Task: estimate the r2SCAN result for D022 Al3V (space group I4/mmm).
Answer: net moment 0.0 μB/atom

Task: estimate the rev-vdW-DF2 result for thiospinel Rh2CuS4.
Answer: net moment 0.0 μB/atom

Q: What does vdW-DF-cx give for CuCs2Cl4 (space group Pnma) (remark: in its own antiferromagnetic order)?
A: The net moment is 0.0 μB/atom.
Experiment gives CuCs2Cl4 (tetragonal layered, I4/mmm) a saturation moment per atom of 0.1557 μB (in the basal plane, 2 K, SQUID magnetization).

Task: estimate the MS2 result for Cr5Ge3 (space group I4/mcm) (remark: in its own antiferromagnetic order).
Answer: net moment 0.0 μB/atom

Task: estimate the PBE result for transjordanite (Ni2P).
Answer: net moment 0.0 μB/atom

Task: estimate the r2SCANh result for EuPO4 (space group P21/c).
Answer: net moment 1.0 μB/atom

Task: estimate the revPBE result for L12 Pd3Fe.
Answer: net moment 1.1 μB/atom
As measured, it has a saturation moment per atom of 0.975 μB (Cu3Au type (L1_2)).

Q: What does RPBE give for Al3Ni2Ce (space group P6/mmm)?
A: The net moment is 0.0 μB/atom.

Task: estimate the PBE+D3 result for C14 HfMn2 (space group P63/mmc).
Answer: net moment 0.3 μB/atom

Q: What does LAK give for Mn2BaAs2 (space group I4/mmm) (remark: in its own antiferromagnetic order)?
A: The net moment is 0.0 μB/atom.

Task: estimate the r2SCAN+D3 result for CaTi2O4-type Cr2MgO4 (remark: in its own antiferromagnetic order).
Answer: net moment 0.0 μB/atom

Task: estimate the r2SCAN+D3 result for Cs (space group Im-3m).
Answer: net moment 0.0 μB/atom

Q: What does revPBE+D3 give for Cr5TlSe8 (space group C2/m) (remark: D3 may have made this false; in its own antiferromagnetic order)?
A: The net moment is 0.0 μB/atom.

Task: estimate the MS2 result for cubic LaH2.
Answer: net moment 0.0 μB/atom

Task: estimate the PBE+D3 result for tetragonal Fe2B (space group I4/mcm).
Answer: net moment 1.2 μB/atom
Experimentally, Fe2B (I4/mcm) has a saturation moment per atom of 1.27 μB (extrapolated to 0 K).

Q: What does PBEsol give for V4GaS8 (space group F-43m)?
A: The net moment is 0.0 μB/atom.
Experimentally, it has a saturation moment per atom of 0.062 μB.